Calculated properties

rhombohedral Li₃AgSe₂ (R-3m)
functional: r2SCAN
theoretical band gap E_g: 1.95 eV

orthorhombic VGeSi (Fdd2)
functional: r2SCAN
first-shell Ge bond distance (max.): 2.800 Å

Ag3Sb (Pmm2)
functional: rSCAN
remark: doubtful: it includes the strain energy of another functional's geometry
formation enthalpy: 0.11 eV/atom
lab value: formation enthalpy = 0.841 kJ/mol (298.15 K, solid-state galvanic cell)

HfZrO4 (Pc)
functional: LDA
formation enthalpy: -3.91 eV/atom

cubic antiperovskite Li₃OCl
functional: LDA
theoretical band gap E_g: 4.69 eV

norsethite MgBaC₂O₆ (R-3m), +0.75% biaxial strain in the (10-10) plane
functional: HSE06@PBE
theoretical lowest direct band-gap energy E_dir: 6.245 eV

Li2MgSi2O6 (R-3)
functional: PBE
lattice parameter along the a axis: 5.065 Å
lattice constant c: 15.71 Å
mass per unit volume: 2.716 g/cm^3
average nearest-neighbor distance: 1.720 Å

hexagonal Hf₃Ge₂ (P6₃/mmc)
functional: AM05
theoretical band gap E_g: 0.00 eV
lab value: Hf3Ge2 (P4/mbm): band gap = 0 eV (metallic, no gap)

RuIrCo2 (C2/m)
functional: LDA
magnetization M: 0.62 μB/atom

tetragonal Hf₂CSe₂ (I4/mmm)
functional: PBE+D3(BJ)
theoretical band gap E_g: 0.00 eV

orthorhombic AlYSc₂Sb₄ (Pmmm), at 5 GPa
functional: PBEsol
lattice parameter along the a axis: 4.009 Å
length of lattice vector b: 5.796 Å
lattice constant c: 8.184 Å
mass per unit volume: 6.050 g/cm^3
average nearest-neighbor distance: 2.821 Å
average distance from the Sb site to its 6 nearest neighbors: 2.877 Å

Sn5Ge3 (P-43m), +2.4% biaxial strain in the (001) plane
functional: LDA
volume: 29.8 Å³ per atom

monoclinic In₃Cu₂ (C2/m), at 5 GPa
functional: LDA
density of states within about 0.2 eV of the Fermi energy: 0.336 states/eV per atom

hexagonal NbMoN₂ (P-6m2), -0.8% uniaxial strain along [0001]
functional: PBE
average transverse strain: 0.188 %

RhCu3 (Cmmm)
functional: PBEsol
density of states within about 0.2 eV of the Fermi energy: 0.718 states/eV per atom
average Fermi velocity: 3.900 10⁵ m/s

monoclinic GaSc₅N₆ (C2/m)
functional: optB86b-vdW
theoretical lowest direct band-gap energy E_dir: 0.425 eV